DFT results

Calculations on the PdNiGeSi (010) surface (space group #26) (11.8 Å thick film) with RPBE yield a work function of 3.97 eV.
With optB88-vdW, we obtain for the MnP-type PtSi (010) surface (9.0 Å thick film) a work function of 5.18 eV. When PtSi (Pnma) is measured, the work function is 4.97 eV.
With LDA, we obtain for the (11-20) surface of MgSnCS (space group R3m) (3.8 Å film) a surface energy of 0.67 J/m².
With optB86b-vdW, we obtain for a (110) film of YAuPb (about 10 Å thick, with Cd for the outermost Au) a density of states within about 0.2 eV of the Fermi level of 0.673 states/eV per atom.
Calculations on Bi$_{\mathrm{Cd}}$ in Li$_{2}$CdZnP$_{2}$ (space group #160) (25% Bi substitution) with PBEsol (remark: doubtful) yield a net spin moment of the cell of 0.000 μB and a largest spin moment on one atom of 0.000 μB.
With r2SCAN, we obtain for a sheet of 2H-MoTe2 (space group P63/mmc) (3 layers) (remark: doubtful) a hole mass (harmonic mean over directions) of 1.776 m_e.
Calculations on Si$_{\mathrm{Ga}}$ (site 2 of 2) in In$_{2}$Ga$_{2}$As$_{3}$Sb (space group #160) (1-in-8 replacement) with PBEsol (remark: doubtful) yield a substitution energy of 1.16 eV.
With SevenNet-l3i5 (machine-learned potential), we obtain for the (110) surface of Li2LuIn (space group Fm-3m) (7.2 Å film) a surface energy of 0.68 J/m².
Calculations on V$_{\mathrm{B}}^{0}$ (3-fold site) in BaB$_{2}$S$_{4}$ (space group #9) (28 atoms per supercell, pure elements as reference) with optB88-vdW (remark: doubtful: it includes the strain energy of another functional's geometry) yield a defect formation energy of 2.82 eV.
Calculations on Se$_{\mathrm{Te}}$ (site 2 of 3) in TiPtSTe$_{3}$ (space group #6) (1-in-12 replacement) with PBE+D3(BJ) yield a substitution energy of -0.05 eV.
With revPBE, we obtain for Ti$_{2}$HfCN$_{2}$ (space group #139) (remark: doubtful: it includes the strain energy of another functional's geometry) an energy of formation of -1.47 eV per atom.
Calculations on the (010) surface of NbW (space group Cmmm) (11.2 Å film) with r2SCAN (remark: doubtful: it includes the strain energy of another functional's geometry) yield a surface energy of 2.74 J/m².
Calculations on V$_{\mathrm{Al}}^{0}$ (site 2 of 2) in Sc$_{2}$In$_{3}$Al$_{3}$N$_{8}$ (space group #35) (32 atoms per supercell, pure elements as reference) with PET-OMat-S (machine-learned potential) yield a defect formation energy of 8.75 eV.
Calculations on V$_{\mathrm{Sb}}^{0}$ in ScGe$_{2}$SbTe$_{5}$ (space group #156) (36-site supercell) with r2SCAN+rVV10 yield a mean outward shift of the defect site's first shell of neighbours of -0.068 Å and a largest shift of a host atom of 0.254 Å.
Calculations on V$_{\mathrm{O}}^{0}$ (site 4 of 4) in NaLiI$_{6}$O$_{16}$ (space group #81) (24 atoms per supercell, pure elements as reference) with r2SCAN (remark: doubtful: it includes the strain energy of another functional's geometry) yield a defect formation energy of 2.06 eV.
With PBE+D3(BJ), we obtain for Lu$_{2}$AlGaO$_{6}$ (space group #146) a mean electron mass of 0.37 electron masses.
Calculations on Ti3GaO6 (space group R3) with PBE (remark: doubtful: it includes the strain energy of another functional's geometry) yield an energy of mixing from Ga2O3 and Ti2O3 in the R-3c structure of 71.89 meV/atom.
With PBE, we obtain for the RhPtAl$_{2}$ (110) surface (space group #123) (4.4 Å thick film) a density of states within about 0.2 eV of the Fermi level of 0.521 states/eV per atom.
With vdW-DF, we obtain for tetragonal PbTiO$_{3}$ a volume of 14.7 Å³ per atom. Experimentally, PbTiO3 (P4mm) has a volume of 12.62 Å³/atom (298 K, diffraction).
Calculations on GeSn$_{3}$O$_{8}$ (space group #115) with MACE-MPA-0 (machine-learned potential) yield an energy of formation of -1.43 eV per atom.
Calculations on the 2H-AlP (11-20) surface (13.5 Å thick film) with r2SCAN yield a surface energy of 0.95 J/m².
Calculations on InGa2AlP4 (space group R3m) with PBEsol yield a calculated widest gap near the Fermi level of 0.890 eV and a calculated gap between filled and empty levels of 0.890 eV.
With PET-MAD-S 1.6 (machine-learned potential), we obtain for PbSn$_{4}$Te$_{5}$ (space group #139) a volume of 33.1 Å³ per atom.
Calculations on the NiO (110) surface (space group #225) (7.2 Å thick film) with optB86b-vdW (remark: doubtful) yield a density of states within about 0.2 eV of the Fermi level of 1.010 states/eV per atom.